Computed values

Q: What does MACE-MPA-0 (machine-learned potential) give for a neutral S monovacancy (next to 1 Cd, 1 Mg and 2 Zn) in Zn4CdMgS6 in R3 (48-atom supercell, referenced to the pure elements)?
A: The E_f is 3.09 eV.

Task: estimate the r2SCAN result for Sn-site Zn in Sn2AlPd6 in P-62m (16.7% Zn doping).
Answer: a-axis length 7.204 Å, c lattice constant 3.176 Å, average bond length at the dopant site (9 nearest neighbors) 2.695 Å and relative change in mean atomic volume -2.626 %

Task: estimate the HSE06 result for Ca3Ag6Sn4Si2 in C2/m.
Answer: D(E) averaged from about 0.4 eV below to about 0.4 eV above E_F 0.286 states/eV per atom and ΔE_mix vs. I4/mmm CaAg2Si2 and I4/mmm CaAg2Sn2 19.33 meV per atom

In the lab, TaCl4 (C2/m) shows a = 11.898, b = 6.775, c = 8.145 Å (diffraction cell quoted from ICSD 402406, on the paper's own axes).
Q: What does r²SCAN+D3(BJ) give for TaCl4 in C2/m?
A: The a-axis length is 11.83 Å, the b is 6.760 Å and the c lattice constant is 8.188 Å.

As measured, undoped SnS (Pnma) has a band gap of 1.09 eV (300 K, indirect).
Task: estimate the DD-r²SCANH result for Se substituting for S in SnS in P21/m (1 in 16).
Answer: computed largest E_g near the Fermi energy 0.678 eV and computed energy of the lowest unoccupied state relative to the highest occupied state 0.678 eV

Task: estimate the r²SCAN+SOC result for Bi substituting for Ge in Pt2Ge in I4/mmm (1 in 8).
Answer: substitution energy E_sub 2.05 eV

Task: estimate the r2SCAN result for a neutral Ni antisite on the Cu site (next to 8 Al, 5 Cu and 1 Ni) in Al6Cu3Ni2Pt in P4mm (48-atom supercell, referenced to the pure elements).
Answer: E_f -1.09 eV

Task: estimate the HSE06 result for a neutral Pb monovacancy (site 2 of 3) in Pb3MgS3Se in R3m (32-atom supercell, referenced to the pure elements) (remark: doubtful: it includes the strain energy of another functional's geometry).
Answer: E_f 2.56 eV